Calculated properties

Compound; Space group; System; Method; Remark; Result; experiment
BiYO₃; P3m1; (11-20) surface, slab thickness = 7.5 Å; PBE; -; electron affinity 1.7 eV; -
Li₃Mg; Fm-3m; -; LDA; -; volume 19 A^3/atom; -
TiS; P-6m2; (11-20) surface, slab thickness = 9.7 Å; PBEsol; -; "mean distance to the closest neighbouring atom 2.413 Å; extent of the slab's atomic coordinates along the surface normal 8.369 Å; shortest interatomic contact 2.381 Å"; -
MoSi2-type Hf2Cu; I4/mmm; (001) surface, 11.2 Å film; SevenNet-l3i5 (machine-learned potential); -; E_surf 1.7 J/m^2; -
Ge; -; (110) surface, H-capped slab of thickness 10.0 Å; PBE; -; ionization potential 4.4 eV; -
Ti4Nb3Al9; P4/mmm; Zr substituting for Ti (site 3 of 3), 1 in 8; PBEsol; -; ΔE_sub -0.1 eV; -
AgCuBr₂; R3m; -; PBE; -; electron effective mass 0.14 m_0; -
rhombohedral BiAlO₃; -; V(Al)⁰, 40-atom supercell, elemental reference states; PET-OMat-S (machine-learned potential); -; ΔEf 9.8 eV; -
MgO; -; (110) surface, slab thickness = 14.9 Å; HSE06@PBE; -; calculated bandgap 3.7 eV; bulk MgO (rock salt, Fm-3m): band gap 7.83 eV
GaAlO₃; R32; -; LDA; -; volume 9 A^3/atom; -
WMoGeSi₃; P2₁/m; V(Si)⁰ (next to 2 Ge, 2 Mo, 3 Si and 3 W), 24-atom supercell, elemental reference states; PET-OMAD-S (machine-learned potential); -; ΔEf 2.1 eV; -
Zr₄C₃N; R-3m; (11-20) surface, slab thickness = 5.0 Å; LDA; -; N(E) within ~0.2 eV of EF 0.510 states/eV per atom; -
In₄Ga₆ScAlN₁₂; Cm; -; PBE; -; volume 13 A^3/atom; -
ordered In₀.₅Ga₀.₅P; Pmn2₁; (100) surface, slab thickness = 4.0 Å; PBEsol; -; E_surf 0.6 J/m^2; -
Bi2Te2Se; R3m; sheet, 1 layer; PBE+D3(BJ); -; calculated bandgap 1.1 eV; bulk Bi2Te2Se (kawazulite, rhombohedral tetradymite-type, R-3m): band gap 0.3 eV (single crystal, 295 K, infrared reflectance with Kramers-Kronig analysis)
Ge₄Si₃C; P3m1; -; PBEsol; -; N(E) within ~0.2 eV of EF 0.111 states/eV per atom; -
Li8Pt8ZnGa15; F-43m; -; PBEsol; -; N(E) within ~0.4 eV of EF 0.232 states/eV per atom; -
Y₄HfZr₃O₁₄; R-3m; -; LDA; doubtful: it includes the strain energy of another functional's geometry; ΔE_mix vs. Fd-3m Y₂Hf₂O₇ and Fd-3m Y₂Zr₂O₇ 0.239 meV per atom; -
BaAu₂; P6/mmm; (11-20) surface, slab thickness = 9.6 Å; r²SCAN; -; work function φ 3.1 eV; -
BAl3N4; Pm; -; PBEsol; -; volume 9 A^3/atom; -
ZrNBr; Pmmn; 2D form, 3-layer; LDA; -; electron affinity 4.9 eV; -
KFe₂As₂; I4/mmm; Co(Fe), substitution level 1/10; PBEsol; -; "a 3.714 Å; unit-cell parameter c 13.70 Å; average distance from the impurity site to the 4 nearest atoms 2.290 Å; relative change in mean atomic volume 0.099 %"; -
zinc-blende CdTe; F-43m; (110) surface, 16.1 Å film; PBE0@PBE; -; electron affinity 3.5 eV; CdTe (zinc blende, F-43m): electron affinity 4.28 eV (300 K)
Sc₂Au₂SnGe; P-4m2; Pb(Au), doped with 12.5% lead; r²SCAN; -; "a 4.543 Å; unit-cell parameter c 6.456 Å; average distance from the impurity site to the 8 nearest atoms 3.000 Å; relative change in mean atomic volume 3.918 %"; -